D019 V3Sn by r²SCAN+rVV10 => volume 15.2 Å³/atom [experiment: volume 15.99 Å³/atom (diffraction)]
MnPd2Al4 (space group R-3m) by SevenNet-0 (machine-learned potential) => lowest optical phonon at the zone centre (negative if imaginary) 83.61 cm⁻¹